Simulation summary

Formula & Space group & Method & Result & observed \\
\hline
NbMoI8 & Ccc2 & a test of r²SCAN+rVV10's magnetic order (no splitting calculated) & average altermagnetic splitting ⟨ΔE⟩ from HSE06 0.000 eV & - \\
Li$_{2}$(N$_{3}$)Br & P-4m2 & DFT (PBE) & heat of formation -0.57 eV/atom & - \\
Cr(OH)Cl$_{2}$·H$_{2}$O & Cm & r²SCAN+U+rVV10 & volume per atom 12.9 Å3/atom & - \\
NaMnV$_{2}$Se$_{4}$ & R-3m & r2SCAN meta-GGA & volume per atom 20.1 Å3/atom & - \\
TaMoCN & Pmm2 & r²SCAN+rVV10 & magnetic moment 0.00 μ_B/atom & - \\
SrP$_{2}$O$_{4}$F$_{4}$ & C2/c & r²SCAN+rVV10 & volume per atom 14.6 Å3/atom & - \\
W3MoC4 & P-6m2 & DFT (PBE) & volume per atom 10.5 Å3/atom & - \\
Mn$_{5}$H$_{2}$F$_{8}$ & Pbcn & r²SCAN+U & shear modulus G 25 GPa; Young's modulus 68 GPa & - \\
Ta$_{2}$VWN$_{6}$ & Pmm2 & r2SCAN meta-GGA & magnetic moment 0.06 μ_B/atom & - \\
Cs$_{3}$Co$_{4}$O$_{8}$ & P1 & r²SCAN+U & volume per atom 18.6 Å3/atom & - \\
BeIF & P2$_{1}$/c & r²SCAN+rVV10 & calculated E$_{gap}$ 5.46 eV & - \\
Nb$_{2}$O$_{5}$ & C2/m & r²SCAN+rVV10 & volume per atom 13.0 Å3/atom & volume 14.64 Å³/atom (diffraction) \\